DFT results

InGaSSe (space group #156) was studied in optB88-vdW, where its computed band gap equals 0.67 eV.
Within PBE, BaTiO₃ (space group #99) (with the lattice vectors of PbTiO₃) is found to have a shear modulus (Hill average) of 32.91 GPa, a Young's modulus (Hill average) of 85.04 GPa, an elastic constant C11 of 237.2 GPa, an elastic constant C12 of 142.0 GPa and an elastic constant C13 of 84.80 GPa. When unstrained BaTiO3 (P4mm) is measured, the shear modulus is 37 GPa (298 K), the Young's modulus is 110 GPa (298 K, poled ceramic), the C11 is 211 GPa (Brillouin scattering) and the C13 is 111 GPa. When unstrained BaTiO3 (tetragonal, P4mm) is measured, the C12 is 128 GPa (single crystal, constant electric field).
ordered AlP₀.₂₅Sb₀.₇₅ (space group #25) ((001) plane strained biaxially by -1%) was studied in PBEsol, where its computed band gap equals 0.49 eV.
Within EAM (force field), AgNiAl (space group R3m) (remark: doubtful: it relaxed to a cell whose proportions differ from the given one's by over 8%) is found to have a bulk modulus of 112 GPa.
Within r2SCAN, LiBiTe₂ (space group #166) is found to have an elastic constant C33 of 48.63 GPa, an elastic constant C44 of 16.65 GPa, a Poisson's ratio (Hill average) of 0.252, a longitudinal speed of sound in a polycrystal of 2.959 km/s, a transverse speed of sound in a polycrystal of 1.703 km/s and an elastic Debye temperature of 181.4 K.
Within PBE, CrTiNbN₃ (space group #156) (-3% biaxial strain in (0001), no Poisson relaxation) is found to have a spin polarisation near the Fermi level of -0.20 % and a mean in-plane stress, positive in tension of -22.58 GPa.
ordered Si₀.₅Sn₀.₅ (space group #8) (uniaxially strained by -0.75% along [010]) was studied in PBE+SOC, where its density of states within about 0.2 eV of the Fermi level equals 0.066 states/eV per atom.
LaCeH₆ (space group #166) ((11-20) plane strained biaxially by -2.4%) was studied in PBEsol, where its lattice constant c equals 18.40 Å, its density equals 6.112 g/cm³, its mean distance to the nearest neighbour equals 2.254 Å, its shortest distance from H to its first shell of neighbours equals 2.222 Å, its longest distance from H to its first shell of neighbours equals 2.746 Å and its strain normal to the (11-20) plane equals 1.603 %.
Within r2SCAN, CuPt (space group P4/mmm) is found to have a mean Fermi velocity of 4.428 10⁵ m/s.
Within HSE06@PBE, WHfSi2O8 (space group Imm2) (+1% biaxial strain in the (001) plane) is found to have a computed band gap of 1.40 eV.
ZnTe (space group #216) was studied in HSE06@PBE, where its computed smallest direct gap equals 1.917 eV. Experiment gives ZnTe (F-43m) a band gap of 2.3 eV (300 K).
Within PBEsol, TaRu (space group #123) is found to have a density of states within about 0.2 eV of the Fermi level of 0.964 states/eV per atom and a mean Fermi velocity of 5.089 10⁵ m/s.